(100) WMoC surface in #29, 6.0 Å film / BLYP / density of electronic states g(E) within roughly 0.2 eV on either side of the Fermi level 0.708 states/eV per atom
(110) Sc5Pd4Zn surface in #123, 6.9 Å film / DFT-r2SCAN / density of electronic states g(E) within roughly 0.2 eV on either side of the Fermi level 0.772 states/eV per atom
(110) Nb4RhPt3 surface in #123, 7.9 Å film / DFT-HSE06 / work function Φ 4.49 eV
ordered Sn0.5Si0.5O2 in #47 / DFT (LDA) (remark: doubtful: it includes the strain energy of another functional's geometry) / formation energy -2.32 eV atom⁻¹
Sc2AgSi2 in #127 / MS-PBEl / density of electronic states g(E) within roughly 0.4 eV on either side of the Fermi level 0.451 states/eV per atom
Ta6Mo in #166, Nb replacing Ta (next to 3 Mo and 11 Ta), 1 in 24 / r²SCAN+SOC / density of electronic states g(E) within roughly 0.4 eV on either side of the Fermi level 1.134 states/eV per atom
tungsten / SG4 / average volume per atom 15.7 Å3/atom; vs measured: volume = 15.85 Å³/atom (diffraction)
CdHg2S3 in Cc / BLYP+D3 (remark: doubtful: it includes the strain energy of another functional's geometry) / formation energy -0.67 eV atom⁻¹
Mo3Co in #223 / DFT-r2SCAN / density of electronic states g(E) within roughly 0.4 eV on either side of the Fermi level 0.868 states/eV per atom / spin polarization around the Fermi energy -18.00 % / maximum atom-resolved spin moment 1.689 μB
HfAgZn, (11-20) film, about 9 Å thick / HISS / calculated band-gap energy 0.00 eV
Sc3Ga3Al2N8 in C2/m / DFT-PBEsol / calculated largest Eg near the Fermi energy 1.716 eV / calculated E_gap (HOMO-LUMO) 1.716 eV
TaWS2Se2, As replacing Se (next to 1 Ta and 2 W) in a sheet, 1 in 12 / rMS-RPBEl (remark: doubtful: it includes the strain energy of another functional's geometry) / substitution energy E_sub 1.40 eV
CaScPt2Al in #119, neutral Al monovacancy, 45-atom cell / r²SCAN+SOC / density of electronic states g(E) within roughly 0.4 eV on either side of the Fermi level 0.503 states/eV per atom
ordered Hf0.625Zr0.375N in #10, C replacing N (site 1 of 4), 6.25% C / DFT-PBEsol / density of electronic states g(E) within roughly 0.4 eV on either side of the Fermi level 0.284 states/eV per atom
RbSrCl3 in Pnma, (001) surface, 15.2 Å film / HISS / E_vac − E_CBM 1.57 eV
Cr2MoCo5 in #65 / optB88-vdW / density of electronic states g(E) within roughly 0.4 eV on either side of the Fermi level 1.346 states/eV per atom
(100) Cs5H4Br surface in #12, 13.2 Å film / DFT-r2SCAN / calculated minimum direct energy gap 2.976 eV
lead(II) chloride in #225 / DSH / calculated largest Eg near the Fermi energy 5.204 eV / calculated E_gap (HOMO-LUMO) 5.204 eV; vs measured: PbCl2 (orthorhombic, Pnma): band gap = 4.88 eV (298 K)
ScZr2Zn3 in #123 / DFT-PBEsol / average volume per atom 17.8 Å3/atom
(100) CaAg2GaS4 surface in #121, 6.8 Å film / DFT-r2SCAN / E_surf 0.41 J m⁻²
(100) La3PdGe3 surface in #44, 10.6 Å film / DFT-PBEsol / work function Φ 3.12 eV
HfCo2Al in Fm-3m, neutral Hf vacancy, 32-atom cell / DFT-PBEsol / density of electronic states g(E) within roughly 0.4 eV on either side of the Fermi level 0.673 states/eV per atom / spin polarization around the Fermi energy 14.66 % / net spin magnetization integrated over the cell 3.091 μB / maximum atom-resolved spin moment 0.252 μB
Zr3Mn3Ir3Si2Ge in #44 / DFT-PBEsol (remark: doubtful) / CBM effective mass 1.44 m_0
SbSeO in #5, sheet, 4 layers / r²SCAN+D3(BJ) / CBM effective mass 0.57 m_0
SrMnSb2 in P4/nmm, (101) surface, 4.1 Å film / DFT-r2SCAN (remark: not the ground state; doubtful: it includes the strain energy of another functional's geometry) / E_surf 0.54 J m⁻²
(001) In2SnBr2I2 surface in #12, 15.0 Å film / DFT-HSE06 / calculated band-gap energy 2.04 eV
ScHf2Rh4Zn in #166, Cd replacing Zn, 1 in 4 / rev-vdW-DF2 (remark: doubtful: it includes the strain energy of another functional's geometry) / substitution energy E_sub 0.59 eV
Ba2CuP2O8 in C2/m, (001) surface, 13.2 Å film / DFT-HSE06 (remark: not the ground state) / E_vac − E_CBM 3.02 eV
Sn2Ge5 in #2, neutral Sn monovacancy (next to 3 Ge and 1 Sn), 28-atom cell, Sn-rich / DFT-HSE06 (remark: doubtful: it includes the strain energy of another functional's geometry) / defect formation energy 2.55 eV
Hf3PtSe8 in C2/m, sheet, 1 layer / DFT (LDA) / ionization energy 5.47 eV
Heusler MnRh2Al / r²SCAN+SOC / calculated band-gap energy 0.00 eV
Ru2RhCo2Al5 in P1, Ni substituting for Co (14-fold site), 1 in 6 / r²SCAN+rVV10 / substitution energy E_sub -0.48 eV